Simulation summary

formula  space group  case  theory  remark  calculated band gap [eV]  experiment
SrTa2O6  C2/m  -  DFT-HSE06  -  5.81  SrTa2O6 (phase not stated): band gap 4.4 eV (powder)
Mg5ZnTe3Se3  R3  -  DFT-HSE06  -  2.61  -
In3Al2Ga2SbAs6  Cm  -  HSEsol  -  0.78  -
La3ZnGa2  P4/mmm  -  DFT-HSE06  -  0.00  -
wurtzite AlSb  -  -  DFT-HSE06  -  1.61  AlSb (phase not stated): band gap 1.6 eV (indirect, conduction minimum near X)
LiRuCl6  R-3  -  PBEsol+DMFT  not the ground state  0.75  -
Zn2SnO4  Imma  -  DFT-HSE06  -  1.80  -
Cu2PtIn  I4/mmm  -  DFT-HSE06  -  0.00  -
Cu2MgI4  I-42m  -  DFT-HSE06  -  3.34  -
Li2AgSn  F-43m  -  r2SCAN+SOC  -  0.00  -
Ba2ScTaO6  I4/m  in the unit cell of Sr2ScTaO6  DFT-HSE06  -  4.76  unstrained Ba2ScTaO6 (Fm-3m): band gap 4.66 eV (powder, diffuse reflectance)
ZnO  P63mc  -0.5% biaxial strain in the (11-20) plane  DFT-HSE06  -  2.41  unstrained ZnO (phase not stated): band gap 3.37 eV (direct, bulk, approximate)
TiCoAgCu  P4mm  at p = 6 GPa  HSEsol  -  0.00  -
LiMn3S4F2  P-3m1  -  PBEsol+SOC  -  0.00  -
Au2Ga2S3Se  C2  -  DFT-HSE06  -  1.80  -
IrRh2Si2  C2/m  -  PBEsol+DMFT  -  0.00  -